Calculations on CaIr₂B₂ (Fddd) with r2SCAN yield a volume of 14.6 Å³/atom. Measurements on CaIr2B2 (Fddd) find a volume of 14.59 Å³/atom (diffraction). Calculations on YAlO3 (R-3c) with TASK yield a calculated excess of the least direct gap over the band gap in TASK of 0.04 eV. Calculations on CdP2O6 (I-4) (gap: HSE06, wavelength: 589, thickness: 500) with an independent-particle absorption spectrum (r²SCAN, shifted to HSE06's gap) yield a Abbe number of 68.5. With r²SCAN+rVV10, we obtain for Cs₂CaMgCl₆ (P-3m1) a hole self-trapping energy of 0.84 eV and a depth of the self-trapped hole's level of 2.59 eV. Calculations on the (100) surface of BeGa2Se4 (I-4) with r²SCAN+rVV10 yield a semilocal ionisation energy of 6.51 eV and a semilocal electron affinity of 4.10 eV. With VASP (PBEsol with hybrid band edges), we obtain for WS₂–MoS₂ alloy (40% MoS₂) doped with Nb to 10^20.55 cm⁻³, grown at 800 °C, anion share 0.85 and a hydrogen partial pressure of 10^−2 bar, with a post-growth anneal at 500 °C (remark: hydrogen from H2 or its compound with the anion, whichever gives it the lower chemical potential; in holes, at the solubility limit) a log10 of the doping limit per cm³ of 19.79. With r2SCAN, we obtain for Ca2H3Br (P-3m1) a density of 3.01 g/cm³, an energy above competing phases of 14 meV/atom and a cohesive energy of 3.17 eV/atom. Calculations on NdThAl₄ (P6/mmm) with r2SCAN yield a density of 5.66 g/cm³, an energy above competing phases of 18 meV/atom and a states at Fermi level of 0.42 per eV per atom. Calculations on Ba₂CoNbO₆ (I4/mmm) with r2SCAN yield a volume of 13.3 Å³/atom. Calculations on Sn₂TeO₇ (C222₁) with G₀W₀@r²SCAN yield a calculated band gap by G0W0 of 2.87 eV. Calculations on half-Heusler MgPtSb with r2SCAN yield a density of 9.09 g/cm³, an energy above competing phases of -101 meV/atom, a cohesive energy of 4.10 eV/atom and a states at Fermi level of 0.40 per eV per atom. Calculations on the Ru(0001) slab with 1 added F and 2 added H (model 96262a) with our DFT code (PBEsol) yield an energy from the start of -3.73 eV.